Simulation summary

1. Rb2Sb2STeSe2 [P1]: DFT-r2SCAN enthalpy of formation -0.77 eV/atom
2. MgZnCdSe3 [P1]: DFT-HSE06 calculated band gap 2.50 eV
3. rhombohedral Sr₂Au₃Ge (strontium gold germanide) [R3̄m, no. 166], (0001) biaxial strain, ε = +1.5%: DFT (LDA) calculated band gap 0.00 eV
4. orthorhombic intermetallic Y₂CuAg [Amm2, no. 38]: BLYP density of states within about 0.2 eV of the Fermi energy 0.892 states/eV per atom, average electron speed at the Fermi level 3.086 10⁵ m/s
5. Pd3AuInSn [P3m1]: DFT (LDA) calculated band gap 0.00 eV
6. cubic Ta₃InB (tantalum indium boride) [Pm3̄m, no. 221]: optB88-vdW density of states within about 0.2 eV of the Fermi energy 1.048 states/eV per atom
7. K2SrSnS4 [I-42m]: AFQMC atomisation energy per atom 3.786 eV/atom
8. trigonal BaSn₂Te₃ (barium tin telluride) [P3̄m1, no. 164]: rev-vdW-DF2 (remark: doubtful: it includes the strain energy of another functional's geometry) enthalpy of formation -0.77 eV/atom
9. TiN [P63/mmc], started as P63/mmc: DFT (LDA) (remark: doubtful: it includes the strain energy of another functional's geometry) ΔE relative to the B1 phase 161.2 meV atom⁻¹
10. monoclinic intermetallic La₂Rh₂Ag [P2/m, no. 10]: DFT-r2SCAN volume per atom 23.7 Å³ per atom
11. orthorhombic ordered YSc₀.₅In₀.₅N₂ [Cmmm, no. 65], under 8 GPa pressure: DFT-r2SCAN (remark: without LO-TO splitting) highest optical phonon frequency at Γ 663 cm^-1
12. orthorhombic ordered Ba₀.₅Sr₀.₅PtO₃ [Amm2, no. 38]: DFT-PBEsol incompressibility 156 GPa
13. tetragonal intermetallic Ti₂Ir [I4/mcm, no. 140]: PET-MAD-S 1.6 (machine-learned potential) enthalpy of formation -0.65 eV/atom
14. CrB-type ScSi [Cmcm, no. 63]: DFT-r2SCAN lattice parameter a 3.995 angstrom, cell length b 9.893 angstrom, c-axis lattice parameter 3.660 angstrom, D_calc 3.354 g/cc, average nearest-neighbor distance ⟨dNN⟩ 2.599 angstrom [experimental value: a = 3.988, b = 9.882, c = 3.659 Å (powder, experimental cell quoted from ICSD 42946, on the paper's own axes), density = 3.363 g/cm³ (X-ray)]
15. orthorhombic intermetallic ZrTaZn [Imma, no. 74]: DFT-PBEsol volume per atom 18.1 Å³ per atom
16. trigonal Hf₃SSe₅ [P31m, no. 157]: HSE06+D3 frequency of the highest optical mode at Γ in the computed cell 297.1 cm^-1